Calculated properties

- orthorhombic titanium trisulfide (space group Cmcm), -0.75% (010) biaxial strain: r2SCAN+D3(BJ) volume 18.5 Å³/atom [experiment: unstrained TiS3 (P21/m): volume = 18.12 Å³/atom (293 K, diffraction)]